r2SCAN meta-GGA gives VCoGe [P6_3/mmc, No. 194] (-2.4% biaxial strain in (0001), no Poisson relaxation) a calculated band gap of 0.0 eV. DFT (PBEsol) gives InAl4NAs4 [Imm2, No. 44] a calculated band gap of 0.6 eV. HSE06 hybrid DFT gives SnSi3 [R3m, No. 160] ((0001) in-plane biaxial strain of -1.6%) a calculated band gap of 0.5 eV. HSE06 hybrid DFT predicts that In3BAs4 [Pmm2, No. 25] has a calculated band gap of 0.4 eV. HISS predicts that Ge5Si7 [P3m1, No. 156] (using the Sn5Si7 cell parameters) has a calculated band gap of 0.7 eV. DFT (PBEsol) predicts that TiRuIrAl [F-43m, No. 216] (remark: doubtful: the gap is so narrow that the bands may be crossed or inverted) has a calculated band gap of 0.1 eV. WC predicts that Mg6GeO8 [Fm-3m] has a calculated band gap of 4.4 eV. DFT-LDA predicts that Al2STe2 [Imm2, No. 44] has a calculated band gap of 2.3 eV. HSE12s predicts that Ag2CuSn [Imm2] has a calculated band gap of 0.0 eV. HSE06 hybrid DFT gives Pb2SeTe [R-3m, No. 166] ((0001) in-plane biaxial strain of -1.5%) a calculated band gap of 0.7 eV. In the lab, unstrained PbSe0.5Te0.5 (alloy, Fm-3m) shows a band gap of 0.3 eV (300 K, optical gap). DFT (PBEsol) predicts that Cu2Ag [P4/nmm, No. 129] (using the Cu2Sn cell parameters) has a calculated band gap of 0.0 eV. HISS predicts that RhInO4 [P2_1/c, No. 14] (remark: doubtful: a missing or small moment may come from starting with too little spin, or none) has a calculated band gap of 1.1 eV.